First-principles data

When Nb2Ta2HfC5 [Imm2, no. 44] ((001) in-plane biaxial strain of +3%, no out-of-plane cell relaxation) is calculated with DFT-LDA, the density of states within about 0.2 eV of the Fermi level is 0.321 states/eV per atom.
We ran GGA-PBEsol on SnZrSrBaO6 [F-43m, no. 216] (ε_[001] = +1.5%, uniaxial) and found that its density is 6.245 g/cm³, its mean distance to the nearest neighbour is 2.227 Å, its shortest distance from Zr to its first shell of neighbours is 2.063 Å, its longest distance from Zr to its first shell of neighbours is 2.096 Å and its mean transverse strain is -0.321 %.
When NiCo3Fe4 [I4/mmm, no. 139] is calculated with PET-OMat-S (machine-learned potential), the formation energy is -0.02 eV/atom.
When zincblende Si0.5Ge0.5 (biaxially strained by +1.5% in the (001) plane) is calculated with GGA-PBE (remark: without LO-TO splitting), the highest zone-center phonon is 394 cm-1. In experiments on Si0.5Ge0.5 (diamond-type random alloy, Fd-3m), the highest zone-centre phonon is 490 cm⁻¹ (film, 300 K, Raman scattering).
When Ga2InAlO6 [R3, no. 146] is calculated with GGA-PBEsol, the lowest optical phonon at the zone centre (negative if imaginary) is 148.4 cm⁻¹, the mean electronic relative permittivity is 4.250, the long-wavelength refractive index (mean over directions) is 2.062 and the birefringence (extraordinary less ordinary index) is -0.029.
When NbTaCN [P3m1, no. 156] is calculated with SCAN (remark: doubtful: it includes the strain energy of another functional's geometry), the formation energy is -0.80 eV/atom.
When CdCu3S3Se [Amm2] is calculated with GGA-PBE, the formation energy is -0.22 eV/atom.
We ran GGA-PBEsol on WCaBa2S6 [I4/m, no. 87] ((100) in-plane biaxial strain of +3%, no out-of-plane cell relaxation) (remark: doubtful) and found that its energy relative to the unstrained cell is 17.16 meV/atom.
When MgZn2O3 [Cc] (-4.5% uniaxial strain along [001], other dimensions held) is calculated with optB88-vdW, the electron effective mass is 0.26 m_e.
We ran r²SCAN on rutile MgF2 [P42/mnm, no. 136] and found that its volume is 10.8 Å³/atom. Measurements on MgF2 (P42/mnm) find a volume of 10.88 Å³/atom (diffraction).
We ran LAK on Hf5Te4 [I4/m] and found that its computed band gap is 0.00 eV.
We ran PET-OMAD-S (machine-learned potential) on PtAgIr3 [R3m] and found that its formation energy is 0.15 eV/atom.
We ran r²SCAN on Cu3Au-type Pt3V (biaxially strained by -0.5% in the (111) plane) and found that its density of states within about 0.2 eV of the Fermi level is 0.922 states/eV per atom, its spin polarisation near the Fermi level is 59.03 % and its largest spin moment on one atom is 1.708 μB. As measured, unstrained Pt3V (phase not stated) has an ordered moment of 1 μB (for V, 1.7 K, atomically ordered).
We ran GGA-PBEsol on ordered KCl0.5Br0.5 [R-3m, no. 166] and found that its volume is 32.8 Å³/atom.
When LaKNBr [R3m, no. 160] is calculated with r2SCAN+D4, the computed smallest direct gap is 2.842 eV.
We ran rev-vdW-DF2 on HfPtS2Te2 [Pm] (+1% biaxial strain in the (001) plane) and found that its energy relative to the unstrained cell is 0.905 meV/atom and its mean in-plane stress, positive in tension is 0.737 GPa.
We ran rev-vdW-DF2 on ordered SnS0.25Se0.75 [Pm, no. 6] and found that its electron effective mass is 0.19 m_e.
We ran DFT-LDA on half-Heusler AuLiSb and found that its density of states at the Fermi level is 0.397 states/eV per atom and its mean Fermi velocity is 8.481 10⁵ m/s.
When InCuAgIr [Pmmm, no. 47] (biaxially strained by -1.5% in the (001) plane) is calculated with PET-MAD-S 1.6 (machine-learned potential), the energy relative to the unstrained cell is 5.541 meV/atom and the mean in-plane stress, positive in tension is -4.003 GPa.
When GeSiN2O [P21, no. 4] (biaxially strained by +2.25% in the (100) plane) is calculated with GGA-PBEsol (remark: doubtful: it includes the strain energy of another functional's geometry), the energy relative to the unstrained cell is 11.73 meV/atom.
We ran r²SCAN on ordered Ta0.25Nb0.75P [Pmm2, no. 25] (biaxially strained by +1.2% in the (010) plane) and found that its volume is 16.1 Å³/atom.
We ran GGA-PBE on GeTi2VO8 [Cmm2, no. 35] (using the HfTi2VO8 cell parameters) and found that its largest spin moment on one atom is 0.900 μB.
We ran vdW-DF-cx on CuRb2Cl4 [Cmce, no. 64] ((001) in-plane biaxial strain of +2%, no out-of-plane cell relaxation) and found that its largest spin moment on one atom is 0.450 μB.
When AlB2-type ZrB2 [P6/mmm] is calculated with GGA-PBE, the resistivity times mean free path, ρλ (along c) is 24.43 10⁻¹⁶ Ω m².